Compound, Space group, Case, experiment, Functional, Remark, Result
cubic HgPb3S4, "Pm-3m, cubic", -, -, WC, -, density of states within about 0.4 eV of the Fermi energy 0.168 states/eV per atom
GeSi2N4, P21/m, "(010) surface, 4.4 Å film", -, DFT-PBEsol, -, ionisation energy 6.0 eV
rhombohedral Al3VO6, "R-3, rhombohedral", -, -, DFT-PBEsol, -, net magnetic moment μ 0.2 μB/atom
monoclinic In3NP2, "Pm, monoclinic", -, -, DFT-r2SCAN, -, enthalpy of formation -0.2 eV/atom
MgSn3O4, I4mm, "sheet, 1 layer", -, PBEsol+D3, -, orientationally averaged effective hole mass (harmonic average) 2.874 m0
O1-LiTiS2, -, -, -, DFT-PBEsol, -, density of states within about 0.2 eV of the Fermi energy 0.487 states/eV per atom; average Fermi velocity 3.898 10⁵ m/s
trigonal Ga3AlP3As, "P3m1, trigonal", "v(Al)^{0}, supercell size: 32 atoms", -, DFT (LDA), "doubtful: the moment doesn't fit the electron count, so bands are partly filled on this k-mesh", net μ_spin per cell 0.658 Bohr magnetons; highest spin magnetic moment among all atomic sites 0.226 Bohr magnetons
monoclinic GePbN2O, "Cm, monoclinic", -, -, DFT-HSE06, -, computed energy band gap 1.7 eV
In5PAs4, Cm, "neutral In vacancy (site 2 of 5), 30-atom cell", -, HSEsol, doubtful, net μ_spin per cell 0.002 Bohr magnetons; highest spin magnetic moment among all atomic sites 0.003 Bohr magnetons
2H epsilon-GaSe, -, "freestanding sheet, number of layers: 4", GaSe (P-6m2): ionisation energy = 5.4 eV (ultraviolet photoemission in ultrahigh vacuum), DFT (LDA), -, ionisation energy 5.4 eV
half-Heusler YPdSb, -, "v(Y)^{0}, 24-atom cell, chemical potentials of the pure elements", -, LAK, doubtful: it includes the strain energy of another functional's geometry, defect formation enthalpy ΔH_f 3.9 eV
tetragonal BaCo2As2 (101), "I4/mmm, tetragonal", 11.0 Å thick, -, DFT-PBEsol, -, ⟨d_NN⟩ 2.445 Å; distance between the top and bottom atomic planes of the slab 9.974 Å; smallest interatomic separation 2.205 Å
P-AuBr, -, "Zn(Au), (001)-oriented, in-plane biaxial strain of -1.6%, 1 of 16 sites doped", -, PBE+D3(BJ), -, substitution energy 0.0 eV
orthorhombic Al3InP2As2, "Fmm2, orthorhombic", -, -, GFN1-xTB (tight binding), -, mean atomic volume 23 Å^3/atom
orthorhombic MgW (100), "Cmmm, orthorhombic", 10.1 Å thick, -, DFT (LDA), -, density of states within about 0.2 eV of the Fermi energy 0.854 states/eV per atom
monoclinic Sn2Sb2Te5, "Cm, monoclinic", "Bi(Te) (site 3 of 5), 1 out of 20", -, rSCAN, -, computed HOMO-LUMO gap 0.000 eV
tetragonal CsRbCl2 (110), "P4/mmm, tetragonal", 13.5 Å thick, -, DFT-PBEsol, -, surface energy 0.1 J/m2
rhombohedral CdSnSb2 (11-20), "R3m, rhombohedral", 4.7 Å thick, -, DFT-PBE, -, ⟨d_NN⟩ 2.788 Å; distance between the top and bottom atomic planes of the slab 3.371 Å; smallest interatomic separation 2.775 Å
trigonal Co2GaAl2 (11-20), "P3m1, trigonal", 6.0 Å thick, -, SevenNet-0 (machine-learned potential), -, surface energy 1.5 J/m2
CaCN2, R-3m, -, volume = 14.54 Å³/atom (diffraction), DFT-PBE, -, mean atomic volume 15 Å^3/atom
Fe2CoNi, Pmmm, -, -, DFT (LDA), -, net magnetic moment μ 1.1 μB/atom
orthorhombic IrPtGe2 (010), "Pmc21, orthorhombic", 18.8 Å thick, -, DFT-PBE, -, surface energy 1.6 J/m2
trigonal CuAl3, "P-3m1, trigonal", -, -, SevenNet-0 (machine-learned potential), doubtful: it relaxed to a cell whose proportions differ from the given one's by over 8%, enthalpy of formation -0.1 eV/atom
tetragonal Sc4AlN5, "I4/mmm, tetragonal", -, -, DFT-PBEsol, without LO-TO splitting, top zone-centre optical mode 747 cm-1